Computed values

C3Sn3N8 (P-6), at p = 10 GPa; HSE06@PBE; theoretical band gap: 1.41 eV
Cs2TiCl6 (Fm-3m), at 1.5 GPa; GW (G₀W₀@PBEsol); theoretical band gap: 4.75 eV [experiment: Cs2TiCl6 (Fm-3m): optical gap 2.54 eV (film, optical absorption onset)]
Zr2PbSiO8 (I-4); PBE+U; theoretical band gap: 1.93 eV
VO2 (Imma); AM05; theoretical band gap: 0.00 eV [experiment: VO2 (monoclinic M1, P21/c): band gap 0.6 eV]
ordered GaP0.2As0.8 (I-4); HSE06@PBE; theoretical band gap: 1.77 eV [experiment: GaP0.2As0.8 (alloy, F-43m): band gap 1.67 eV (polycrystal, 1e+17 carriers per cm³, 300 K, direct, electroreflectance)]
trigonal Se, (0001)-plane biaxial strain: +0.8%; r²SCAN+D3(BJ); theoretical band gap: 1.13 eV [experiment: unstrained Se (P3121): band gap 1.74 eV]
TiBiFe2O6 (R3); DFT-LDA; theoretical band gap: 0.00 eV
alpha-GaN, (0001)-plane biaxial strain: -1%; GW (G₀W₀@PBEsol); theoretical band gap: 3.23 eV [experiment: unstrained GaN (2H, P63mc): band gap 3.39 eV (direct)]
WS3 (Pm-3m), (111)-plane biaxial strain: +1.2%; r2SCAN meta-GGA; theoretical band gap: 0.00 eV
wurtzite ZnTe; GW (G₀W₀@PBEsol); theoretical band gap: 2.25 eV [experiment: ZnTe (P63mc): band gap 2.3 eV (nanostructure, micro-photoluminescence of single nanowires at room temperature)]
LaBiAl2O6 (I-42m); r²SCAN0; theoretical band gap: 4.85 eV
Hf2SnSiO8 (Cmm2), +1.5% biaxial strain in the (010) plane; mBJ; theoretical band gap: 4.01 eV
Cu2AsBr (P3m1), uniaxial [11-20] strain of -1.5%; r2SCAN meta-GGA; theoretical band gap: 0.00 eV
EuAgAs (P6_3/mmc); HSE06 hybrid DFT; theoretical band gap: 0.00 eV
MoS2, 2D sheet, biaxial strain ε∥ = +2.4%; HSE06@PBE; theoretical band gap: 1.59 eV
SiBr3 (C2/m), +1.12% shear strain between [100] and [010]; HSE06 hybrid DFT; theoretical band gap: 5.11 eV
Ag5CuIn2 (Pmm2); DFT (PBE); theoretical band gap: 0.00 eV
BiScO3 (R3c), -1% biaxial strain in the (0001) plane; mBJ; theoretical band gap: 4.01 eV
ordered W0.25Mo0.75S2 (Pmm2), (010)-plane biaxial strain: +1.2%; HSE06@PBE; theoretical band gap: 1.23 eV
GeSnO4 (Pmn21); GLLB-SC; theoretical band gap: 3.27 eV
Ta2O5 (I4/mmm); DFT (PBE); theoretical band gap: 1.69 eV [experiment: Ta2O5 (phase not stated): band gap 4.2 eV (300 K)]
PbFCl-type SrFCl, (001)-plane biaxial strain: +2.4%; HSE06@PBE; theoretical band gap: 7.42 eV
LiOH (P4/nmm); HSE06@PBE; theoretical band gap: 6.23 eV
β-Si3N4 (P6_3/m), +3% shear deformation between [11-20] and [1-100]; HSE06@PBE; theoretical band gap: 5.77 eV [experiment: unstrained Si3N4 (amorphous): band gap 5.0 eV (298 K)]
BaGa2As2 (P2_1/c), (010)-plane biaxial strain: -4.5%; DFT (PBE); theoretical band gap: 0.92 eV
TiMoN2O2 (C2/m), (010)-plane biaxial strain: -0.5%; DFT-LDA; theoretical band gap: 1.51 eV
Fe5B2Si (I4/mcm), uniaxial [001] strain of +1.5%; DFT (PBEsol); theoretical band gap: 0.00 eV [experiment: unstrained Fe5B2Si (I4/mcm): band gap 0 eV (metallic, no gap)]
ZnSnO3 (Pnma); HSE06 hybrid DFT; theoretical band gap: 3.06 eV [experiment: ZnSnO3 (R-3): band gap 3.7 eV (powder, optical absorption)]
ordered Hf0.5Zr0.5O2 (Pmmn), (001) in-plane biaxial strain of +1.6%, no out-of-plane cell relaxation; HSE06@PBE; theoretical band gap: 5.97 eV
CdZn3O4 (Cm), on the lattice of MgZn3O4; DFT (PBEsol); theoretical band gap: 0.33 eV [experiment: CdZn3O4 (alloy, P63mc): band gap 2.46 eV (film, near-band-edge luminescence)]
BiGaSe2Te, 2D sheet; HSE06@PBE; theoretical band gap: 0.73 eV
Ag3Bi2SbO6 (P-3m1); DFT (PBE); theoretical band gap: 0.00 eV